When C7H10BrNO4S (P-1) is measured, the volume is 10.61 Å³/atom (298 K, diffraction). Calculations on C7H10BrNO4S (space group P-1) with r2SCAN+rVV10 yield an average volume per atom of 10.1 Å^3/atom.
Calculations on monoclinic AsB₂Pd₈ (space group C2/m) with r2SCAN yield an average volume per atom of 13.6 Å^3/atom.
Calculations on orthorhombic AcF₁₁Zr₂ (space group Ibam) with r2SCAN yield an average volume per atom of 16.5 Å^3/atom.
With r2SCAN+rVV10, we obtain for Hg2Tl6Te3 (space group P-1) an average volume per atom of 32.6 Å^3/atom.
Calculations on orthorhombic Br₄Na₂Sr (space group Imma) with r2SCAN+rVV10 yield an average volume per atom of 33.3 Å^3/atom.
With r2SCAN, we obtain for monoclinic BiCaO₆Sr₂ (space group P2₁/c) an average volume per atom of 15.1 Å^3/atom.
With r2SCAN+rVV10, we obtain for RbHgInBr4 (space group C2/m) an average volume per atom of 37.3 Å^3/atom.
Calculations on orthorhombic DyGa₂Pd (space group Cmcm) with r2SCAN yield an average volume per atom of 18.2 Å^3/atom.
Measurements on C6H14N8O2 (C2/c) find a volume of 9.36 Å³/atom (294 K, diffraction). With r2SCAN+rVV10, we obtain for C6H14N8O2 (space group C2/c) an average volume per atom of 8.6 Å^3/atom.
With r2SCAN, we obtain for CoRuIr2 (space group I4/mmm) an average volume per atom of 13.3 Å^3/atom.
With r2SCAN, we obtain for cubic Al₅La₃S₁₂ (space group Ia3̄d) an average volume per atom of 21.9 Å^3/atom.
Calculations on Ag7Ga (space group Fm-3m) with r2SCAN yield an average volume per atom of 17.1 Å^3/atom.